{"formula": "GeSb2Te4 (GST124)", "sg": "#160", "case": "Cl incorporated on the Te sublattice (next to 6 Sb), substituted fraction x = 1/28", "xc": "DFT (PBEsol)", "computed largest gap near EF [eV]": 0.244, "computed electronic gap between occupied and empty levels [eV]": 0.000}
{"formula": "ordered ZnSe0.5Te0.5", "sg": "#8", "case": "Bi incorporated on the Te sublattice (site 2 of 3), substituted fraction x = 1/9", "xc": "hybrid DFT (HSE06)", "computed largest gap near EF [eV]": 1.158, "computed electronic gap between occupied and empty levels [eV]": 0.000, "experimental value": "undoped ZnSe0.5Te0.5 (alloy, F-43m): band gap 2.12 eV"}
{"formula": "PdPt3S4", "sg": "#84", "case": "P incorporated on the S sublattice, substituted fraction x = 1/16", "xc": "DFT (r2SCAN)", "remark": "doubtful: the moment doesn't fit the electron count, so bands are partly filled on this k-mesh", "computed largest gap near EF [eV]": 0.477, "computed electronic gap between occupied and empty levels [eV]": 0.000}
{"formula": "Y2LuAlO6", "sg": "#148", "case": "neutral missing O atom, simulation box of 30 atoms", "xc": "hybrid DFT (HSE06)", "computed largest gap near EF [eV]": 2.937, "computed electronic gap between occupied and empty levels [eV]": 1.942}
{"formula": "ε-iron monosilicide", "xc": "PBEsol0", "computed largest gap near EF [eV]": 2.135, "computed electronic gap between occupied and empty levels [eV]": 2.135, "experimental value": "band gap 0.06 eV (cubic, single crystal, electrical resistivity)"}
{"formula": "InAl5Sb6", "sg": "#6", "case": "neutral missing Sb atom (site 6 of 6), simulation box of 48 atoms", "xc": "DD-r2SCANH", "computed largest gap near EF [eV]": 0.597, "computed electronic gap between occupied and empty levels [eV]": 0.597, "total magnetization of the cell [μB]": 1, "maximum spin magnetic moment on a single atom [μB]": 0.089}
{"formula": "InGaAlSb3", "sg": "#156", "case": "Ge incorporated on the In sublattice (site 1 of 2), substituted fraction x = 1/6", "xc": "hybrid DFT (HSE06)", "computed largest gap near EF [eV]": 0.337, "computed electronic gap between occupied and empty levels [eV]": 0.000}
{"formula": "KFeCr2O8", "sg": "C2/m", "xc": "HISS", "remark": "not the ground state", "computed largest gap near EF [eV]": 3.542, "computed electronic gap between occupied and empty levels [eV]": 3.542, "maximum spin magnetic moment on a single atom [μB]": 4.228}
{"formula": "MgB2GeO6", "sg": "R-3", "case": "neutral O vacancy, 40-atom cell", "xc": "DFT-LDA", "computed largest gap near EF [eV]": 3.608, "computed electronic gap between occupied and empty levels [eV]": 3.608}
{"formula": "Mg3Hf2TiN6", "sg": "#12", "case": "neutral Mg antisite on the Hf site, simulation box of 36 atoms", "xc": "hybrid DFT (HSE06)", "computed largest gap near EF [eV]": 1.949, "computed electronic gap between occupied and empty levels [eV]": 0.000}
{"formula": "BaTi2AlO6", "sg": "#8", "case": "neutral missing Ti atom (6-fold site), simulation box of 30 atoms", "xc": "hybrid DFT (HSE06)", "remark": "doubtful: the cell, or its vacuum, may be too small for this result", "computed largest gap near EF [eV]": 2.630, "computed electronic gap between occupied and empty levels [eV]": 2.630, "maximum spin magnetic moment on a single atom [μB]": 0.476}
{"formula": "NiV2O6 (nickel metavanadate)", "sg": "#15", "case": "neutral O self-interstitial, simulation box of 36 atoms", "xc": "DD-r2SCANH", "computed largest gap near EF [eV]": 3.618, "computed electronic gap between occupied and empty levels [eV]": 3.618, "total magnetization of the cell [μB]": 8, "maximum spin magnetic moment on a single atom [μB]": 1.772}
{"formula": "PbFCl-type calcium hydride chloride", "case": "Lu incorporated on the Ca sublattice, substituted fraction x = 1/8", "xc": "hybrid DFT (HSE06)", "computed largest gap near EF [eV]": 4.139, "computed electronic gap between occupied and empty levels [eV]": 0.697, "total magnetization of the cell [μB]": 1, "maximum spin magnetic moment on a single atom [μB]": 0.163}
{"formula": "Cs2ThH2S4", "sg": "#2", "xc": "DFT (r2SCAN)", "computed largest gap near EF [eV]": 3.116, "computed electronic gap between occupied and empty levels [eV]": 3.116}
{"formula": "AgIn2AsS2", "sg": "#119", "case": "Se incorporated on the As sublattice, substituted fraction x = 1/5", "xc": "hybrid DFT (HSE06)", "computed largest gap near EF [eV]": 0.668, "computed electronic gap between occupied and empty levels [eV]": 0.000}
{"formula": "ordered Ga0.5Al0.5N", "sg": "#129", "case": "neutral H interstitial, simulation box of 32 atoms", "xc": "SCAN+rVV10", "computed largest gap near EF [eV]": 2.151, "computed electronic gap between occupied and empty levels [eV]": 0.000}
{"formula": "ordered AlAs0.125Sb0.875", "sg": "#156", "case": "P incorporated on the Sb sublattice (site 2 of 7), substituted fraction x = 1/21", "xc": "r2SCAN+D3(BJ)", "computed largest gap near EF [eV]": 0.792, "computed electronic gap between occupied and empty levels [eV]": 0.792}
{"formula": "ScGa2N3", "sg": "#36", "xc": "vdW-DF3-opt1", "computed largest gap near EF [eV]": 2.401, "computed electronic gap between occupied and empty levels [eV]": 2.401}
{"formula": "YGaSe2", "sg": "#166", "xc": "mBJ", "computed largest gap near EF [eV]": 0.789, "computed electronic gap between occupied and empty levels [eV]": 0.789}
{"formula": "In2Al5P2As5", "sg": "#160", "case": "S incorporated on the As sublattice (site 1 of 5), substituted fraction x = 1/20", "xc": "hybrid DFT (HSE06)", "computed largest gap near EF [eV]": 1.090, "computed electronic gap between occupied and empty levels [eV]": 0.000}
{"formula": "Cs2NpBr6", "sg": "#225", "case": "K incorporated on the Cs sublattice, substituted fraction x = 1/8", "xc": "hybrid DFT (HSE06)", "remark": "doubtful", "computed largest gap near EF [eV]": 3.035, "computed electronic gap between occupied and empty levels [eV]": 3.035}
{"formula": "ordered Ge0.6Si0.4", "sg": "#141", "xc": "hybrid DFT (HSE06)", "computed largest gap near EF [eV]": 0.954, "computed electronic gap between occupied and empty levels [eV]": 0.954, "experimental value": "Ge0.6Si0.4 (alloy, amorphous): optical gap 1.41 eV (film, hydrogenated alloy)"}
{"formula": "RbYIn2Cl6", "sg": "#146", "case": "neutral missing Cl atom (site 1 of 2), simulation box of 30 atoms", "xc": "HSEsol", "computed largest gap near EF [eV]": 2.356, "computed electronic gap between occupied and empty levels [eV]": 0.940, "total magnetization of the cell [μB]": 1, "maximum spin magnetic moment on a single atom [μB]": 0.162}
{"formula": "K2NaMnCl6", "sg": "I4/m", "xc": "hybrid DFT (HSE06)", "computed largest gap near EF [eV]": 1.946, "computed electronic gap between occupied and empty levels [eV]": 1.896, "maximum spin magnetic moment on a single atom [μB]": 3.836}
{"formula": "Y2Sc3In3N8", "sg": "#115", "xc": "HSEsol", "computed largest gap near EF [eV]": 1.312, "computed electronic gap between occupied and empty levels [eV]": 1.312}
{"formula": "SrB2S4", "sg": "#10", "case": "O incorporated on the S sublattice (site 2 of 2), substituted fraction x = 1/16", "xc": "DFT (r2SCAN)", "computed largest gap near EF [eV]": 2.727, "computed electronic gap between occupied and empty levels [eV]": 2.727}
{"formula": "CaCuF5", "sg": "C2/c", "case": "Sc substituting for Ca, 1 in 4", "xc": "hybrid DFT (HSE06)", "remark": "not the ground state", "computed largest gap near EF [eV]": 2.958, "computed electronic gap between occupied and empty levels [eV]": 0.780, "total magnetization of the cell [μB]": 7, "maximum spin magnetic moment on a single atom [μB]": 1.315}
{"formula": "orthorhombic molybdenum trioxide", "case": "As incorporated on the Mo sublattice, doped with 25% arsenic", "xc": "DD-PBE0", "computed largest gap near EF [eV]": 1.994, "computed electronic gap between occupied and empty levels [eV]": 1.994, "total magnetization of the cell [μB]": 1, "maximum spin magnetic moment on a single atom [μB]": 0.665, "experimental value": "undoped MoO3 (α, orthorhombic, Pnma): optical gap 3.1 eV (powder, 298 K, approximate, UV-Vis diffuse reflectance)"}
{"formula": "ScGaN2", "sg": "R-3m", "case": "neutral Ga-on-Sc antisite, 28-atom cell", "xc": "DD-PBE0", "computed largest gap near EF [eV]": 2.555, "computed electronic gap between occupied and empty levels [eV]": 2.555}
{"formula": "YSc2N3", "sg": "Cmcm", "case": "Si substituting for N (next to 2 Sc and 3 Y), 1 in 18", "xc": "hybrid DFT (HSE06)", "computed largest gap near EF [eV]": 1.026, "computed electronic gap between occupied and empty levels [eV]": 1.026, "total magnetization of the cell [μB]": 1, "maximum spin magnetic moment on a single atom [μB]": 0.359}
{"formula": "Rb4AuI2Cl", "sg": "P2/m", "xc": "WC", "computed largest gap near EF [eV]": 3.426, "computed electronic gap between occupied and empty levels [eV]": 3.426}
{"formula": "ordered Sn0.0625Si0.9375", "sg": "#25", "xc": "HISS", "computed largest gap near EF [eV]": 1.092, "computed electronic gap between occupied and empty levels [eV]": 1.092}